Computed values

At the PBEsol+D3 level, AlGaAs2 in Pmc21 shows a theoretical band gap of 1.1 eV.

At the LDA level, KMnP in P4/nmm, no. 129 (+1.5% (001) biaxial strain) (remark: not the ground state) shows a net magnetic moment of 0.5 μB/atom.

According to PET-OMat-S (machine-learned potential), GeSi5N8 in Pm (+1% biaxial strain in the (010) plane) has a volume of 11 Å³/atom.

At the GFN1-xTB (tight binding) level, ordered AlAs$_{0.75}$Sb$_{0.25}$ in R3m, no. 160 shows a volume of 23 Å³/atom.

At the rigid-ion Morse (force field) level, O$_{6}$Si$_{2}$Sn in C2, no. 5 (-2.4% (100) biaxial strain) shows a volume of 14 Å³/atom.

At the GGA-PBE level, S$_{3}$Sn$_{2}$Zn in P3m1, no. 156 shows a mean electron effective mass of 0.77 m_e.

At the SCAN level, palladium monoselenide (PdSe) in Fm$\bar{3}$m, no. 225 shows a density of states within about 0.2 eV of the Fermi level of 0.531 states/eV per atom and a mean Fermi velocity of 9.943 10⁵ m/s.

According to GGA-PBE, Bi$_{5}$K$_{6}$Ni in Pmmn, no. 59 has a largest spin moment on one atom of 0.000 μB.

According to RPBE, BOs$_{2}$Sb in P2$_{1}$, no. 4 has a density of states within about 0.2 eV of the Fermi level of 0.748 states/eV per atom.

According to GW (G0W0@PBE), InNaS$_{2}$ in R$\bar{3}$m, no. 166 (+3% (0001) biaxial strain) has a theoretical smallest direct gap of 2.901 eV.

At the GFN1-xTB (tight binding) level, B$_{2}$NP in R3m, no. 160 (remark: without LO-TO splitting) shows a highest zone-center phonon frequency of 953 cm-1.

At the MACE-MPA-0 (machine-learned potential) level, Li2MnCl4 in Fmmm (-1.5% biaxial strain in the (001) plane) shows a volume of 20 Å³/atom.

According to TPSS, ordered RuP$_{0.5}$As$_{0.5}$ in Pmc2$_{1}$, no. 26 (+6.75% shear deformation between [010] and [001]) has a theoretical band gap of 0.0 eV.

At the PBE+U level, BiF$_{6}$Mn in Cmme, no. 67 shows a formation energy of -2.6 eV/atom.

According to PET-OMAD-S+D3(BJ) (machine-learned potential), CsBa2AsBr2 in P-6m2 (remark: without LO-TO splitting) has a highest zone-center phonon frequency of 178 cm-1.

At the PET-OMAD-S (machine-learned potential) level, Cs$_{4}$Se$_{3}$Si$_{3}$ in Fmm2, no. 42 shows a lowest optical phonon at the zone centre (negative if imaginary) of -33.78 cm⁻¹.

At the GGA-PBEsol level, Co$_{3}$Fe$_{4}$Ni in Cmmm, no. 65 shows a net magnetic moment of 2.1 μB/atom.

According to GGA-PBEsol, ordered W$_{0.5}$Mo$_{0.5}$Al$_{5}$ in P312, no. 149 (uniaxially strained by +1% along [11$\bar{2}$0]) has a lattice constant c of 8.816 Å, a density of 4.986 g/cm³, a mean distance to the nearest neighbour of 2.736 Å, a shortest distance from Mo to its first shell of neighbours of 2.732 Å, a longest distance from Mo to its first shell of neighbours of 2.837 Å and a mean transverse strain of -0.199 %.

At the GGA-PBEsol level, Ba2ZrTiO6 in Fm-3m (+4.5% biaxial strain in the (001) plane) shows an energy relative to the unstrained cell of 53.42 meV/atom and a mean in-plane stress, positive in tension of 12.72 GPa.

According to LDA, ordered InAs$_{0.5}$Sb$_{0.5}$ in Pmc2$_{1}$, no. 26 has a theoretical band gap of 0.0 eV. Experimentally, InAs0.5Sb0.5 (alloy, zinc blende, F-43m) has a band gap of 0.11 eV (film, 5 K, magneto-infrared transmission).

At the MACE-MPA-0 (machine-learned potential) level, GeNiPdSi in Pm, no. 6 (under 9 GPa) shows a volume of 13 Å³/atom.

According to mBJ, low clinoenstatite magnesium metasilicate has a mean electron effective mass of 0.49 m_e.

At the GGA-PBEsol level, cobalt monoboride (CoB) in Pnma, no. 62 (uniaxially strained by -1% along [100]) (remark: doubtful) shows a density of states within about 0.2 eV of the Fermi level of 0.148 states/eV per atom.

According to LDA, ordered In$_{0.5}$Al$_{0.5}$P$_{0.5}$Sb$_{0.5}$ in Pmm2, no. 25 has a lowest optical phonon at the zone centre (negative if imaginary) of 65.00 cm⁻¹.

At the GGA-PBE level, GaSe in P63/mmc (+3% biaxial strain in the (11-20) plane, other dimensions held) shows a mean distance to the nearest neighbour of 2.835 Å, a shortest distance from Ga to its first shell of neighbours of 2.835 Å and a longest distance from Ga to its first shell of neighbours of 2.864 Å.

At the PET-OMat-S (machine-learned potential) level, In$_{3}$Pb$_{5}$ in P3m1, no. 156 shows a formation energy of 0.0 eV/atom.

At the PBE+U level, F$_{5}$FePbRb in Imma, no. 74 shows a lattice constant a of 6.398 Å, a lattice constant b of 7.872 Å and a lattice constant c of 12.62 Å.

According to MACE-MPA-0 (machine-learned potential), Pb5C4Ge in R3m (at 3 GPa) has a volume of 20 Å³/atom.

At the GGA-PBE level, Co$_{3}$Ni$_{2}$Si$_{10}$ in Immm, no. 71 shows a lattice constant a of 3.794 Å, a lattice constant b of 5.380 Å, a lattice constant c of 19.03 Å, a density of 4.915 g/cm³, a mean distance to the nearest neighbour of 2.303 Å and a shortest distance from Ni to its first shell of neighbours of 2.327 Å.

At the RPBE level, a sheet of BAs shows an ionization energy of 4.9 eV.

According to HSE06@PBE, MgO$_{2}$Sn in P4mm, no. 99 has a theoretical band gap of 2.8 eV.

At the GGA-PBEsol level, CuGdInO$_{4}$ in I4mm, no. 107 (under 4 GPa) shows a net magnetic moment of 1.0 μB/atom.